crystal, symmetry, case, theory, remark, result, measured
ordered W0.5Mo0.5N, P3m1, "neutral N vacancy (V_N) (site 4 of 4), cell size N_atoms = 32", GGA-PBE, -, average nearest-neighbor outward relaxation at the defect site -0.021 angstrom; maximum host-atom displacement 0.035 angstrom, -
ordered Mg0.375Cd0.25Zn0.375Se, Cmm2, "neutral Mg vacancy (V_Mg) (site 2 of 2), cell size N_atoms = 32", GGA-PBEsol, "doubtful: the moment doesn't fit the electron count, so bands are partly filled on this k-mesh", net spin magnetic moment per cell 0.559 Bohr magnetons; maximum local spin moment 0.049 Bohr magnetons, -
Hf3Zr2N5, C2/m, "Sn substituting for Zr, 1 in 6", GGA-PBE, -, cell length a 5.598 angstrom; unit-cell edge length b 3.232 angstrom; c-axis lattice parameter 13.48 angstrom; average distance from the dopant site to its 6 nearest neighbors 2.406 angstrom; volume change per atom 1.953 %, -
intermetallic TiNiAl4, Amm2, "neutral C interstitial defect (C_i), cell size N_atoms = 36", DFT-LDA, -, electronic DOS in a window of about ±0.4 eV centered on the Fermi energy 0.467 states/eV per atom, -
ordered InTe0.5Se0.5, R3m, "2D sheet, number of layers: 1", PBE+D3(BJ), -, me* 0.17 mₑ, -
gallium aluminum nitride GaAl2N3, P3m1, -, HSE06@PBE, -, calculated energy gap 4.3 eV, "GaAl2N3 (alloy, P63mc): band gap 4.87 eV (film, optical transmittance and reflectance)"
Ta3Ge2Si4, C222, -, GGA-PBE, -, mean atomic volume 15 Å³ per atom, -
MgCd2ZnS4, Cm, "(010) surface, 10.0 Å film", PET-OMAD-S+D3(BJ) (machine-learned potential), -, surface energy per unit area 0.7 J/m², -
ordered Sc0.75Al0.25N, R-3m, -, GGA-PBEsol, -, mean atomic volume 10 Å³ per atom, -
SnGeSi4, C2221, -, DFT-LDA, doubtful: it relaxed to a cell whose proportions differ from the given one's by over 8%, "hole effective mass mh* harmonically averaged over directions 0.160 mₑ; E_mix (ref. GeSi2 and SnSi2, both I-4m2) 5.200 meV per atom", -
potassium silver oxide KAgO, I4/mmm, -, GGA-PBEsol, -, cell length a 9.755 angstrom; c-axis lattice parameter 5.441 angstrom, "a = 9.925, c = 5.458 Å"
indium aluminum sulfide InAlS3, R32, "Zn-on-Al substitution (Zn_Al), 1 in every 6 substituted", SevenNet-0 (machine-learned potential), -, substitution energy 1.5 eV, -